According to LDA, P substituting for Se in Hf3S4Se2 [P-3m1] (1 in 8) (remark: doubtful: it includes the strain energy of another functional's geometry) has a substitution energy E_sub of 1.93 eV.

At the PET-OMAD-S (machine-learned potential) level, InGa2As2Sb [P3m1] (remark: without LO-TO splitting) shows a highest Γ-point phonon frequency of 243 cm⁻¹.

According to PET-OMAD-S (machine-learned potential), Ag3AuHg4Te4I4 [Pm] has a G_VRH of 7.22 GPa, an isotropic Young's modulus in the Voigt–Reuss–Hill (VRH) scheme of 19.12 GPa and a highest zone-center phonon frequency of the computed cell of 190.5 cm⁻¹.

According to MACE-MPA-0 (machine-learned potential), LaScBiAlO6 [R3] has a G_VRH of 49.45 GPa, an isotropic Young's modulus in the Voigt–Reuss–Hill (VRH) scheme of 132.2 GPa, a highest zone-center phonon frequency of the computed cell of 594.8 cm⁻¹, a mixing enthalpy with respect to R-3 La2BiAlO6 and R-3 Sc2BiAlO6 of 15.03 meV atom⁻¹, a Poisson's ratio (Voigt–Reuss–Hill average) of 0.337 and a speed of sound (longitudinal, polycrystalline) of 5.594 km/s.

At the MACE-MPA-0 (machine-learned potential) level, a neutral N vacancy (site 8 of 8) in Hf2ZrSi3N8 [P1] (28-atom cell, from the pure elements) shows an E_form of 2.27 eV.

At the HSE06@PBE level, the (11-20) surface of Al2AsSb [P3m1] (4.2 Å film) shows a valence band maximum below the vacuum level of 5.82 eV.

According to GFN1-xTB (tight binding), neutral interstitial H in NbMo3S8 [P-6m2] (36-atom simulation cell) (remark: doubtful: it relaxed to a cell whose proportions differ from the given one's by over 8%) has a density of states within about 0.4 eV of the Fermi energy of 0.386 states/eV per atom.

At the PBE level, La substituting for Ba in Ba2TiNbO6 [P4/mmm] (1 in 6) shows a substitution energy E_sub of -0.43 eV.

At the r2SCAN level, Y replacing Mg (site 2 of 2) in Mg2Zn5O7 [R3m] (sublattice concentration 1/6) shows a unit-cell parameter a of 3.265 Å, a lattice constant c of 55.30 Å, an average distance from the impurity site to the 4 nearest atoms of 2.136 Å and a per-atom volume change ΔV/V_0 of 2.896 %.

At the SCAN level, a two-dimensional crystal of GeSb2SeTe3 [R3m] (2-layer slab) (remark: doubtful) shows a work function φ of 5.88 eV.

According to SCAN, the (001) surface of rock-salt SnTe [Fm-3m] (16.0 Å film) (remark: doubtful: it includes the strain energy of another functional's geometry) has a surface energy γ of 0.21 J m⁻².

According to LDA, rhombohedral BN has a volume per atom of 8.5 Å3/atom. In the lab, BN (F-43m) shows a volume of 5.91 Å³/atom (diffraction).